Computed values

compound  symmetry  case  measured  method  result
strontium hafnate  P4/mbm  -  -  DFT (PBEsol)  lowest optical phonon at the zone centre (negative if imaginary) 38.07 cm⁻¹
TiTaNbC3  Pm  -  -  SevenNet-l3i5 (machine-learned potential)  lowest optical phonon at the zone centre (negative if imaginary) 103.4 cm⁻¹
InAlPAs  P3m1  +4.5% uniaxial strain along [11-20], other dimensions held  -  PET-MAD-S 1.6 (machine-learned potential)  lowest optical phonon at the zone centre (negative if imaginary) 77.30 cm⁻¹
K2NiF4-type strontium orthotitanate  -  -  electronic permittivity 4.5 (powder, infrared reflectivity fit)  DFT (PBE)  lowest optical phonon at the zone centre (negative if imaginary) 102.2 cm⁻¹; mean electronic relative permittivity 4.999; long-wavelength refractive index (mean over directions) 2.236; birefringence (extraordinary less ordinary index) -0.074
beta-quartz germanium dioxide  -  -  -  DFT (PBE)  lowest optical phonon at the zone centre (negative if imaginary) -108.4 cm⁻¹
Heusler Co2MnSi  Fm-3m  -  -  DFT (r2SCAN)  lowest optical phonon at the zone centre (negative if imaginary) 275.6 cm⁻¹
CoZrP2  P4/nmm  -  -  DFT (PBE)  lowest optical phonon at the zone centre (negative if imaginary) 96.40 cm⁻¹
Hf2Nb3C5  R-3m  -  -  MACE-MPA-0 (machine-learned potential)  lowest optical phonon at the zone centre (negative if imaginary) 86.26 cm⁻¹
Ga2AlBN4  Cm  -  -  rVV10  lowest optical phonon at the zone centre (negative if imaginary) -60.14 cm⁻¹
Sn8SiC  Imm2  -  -  DFT (LDA)  lowest optical phonon at the zone centre (negative if imaginary) 34.66 cm⁻¹
SnCdZn2O4  Amm2  -  -  PET-OMat-S (machine-learned potential)  lowest optical phonon at the zone centre (negative if imaginary) -37.08 cm⁻¹
ZrWN2  P-6  -  -  SevenNet-l3i5 (machine-learned potential)  lowest optical phonon at the zone centre (negative if imaginary) 49.32 cm⁻¹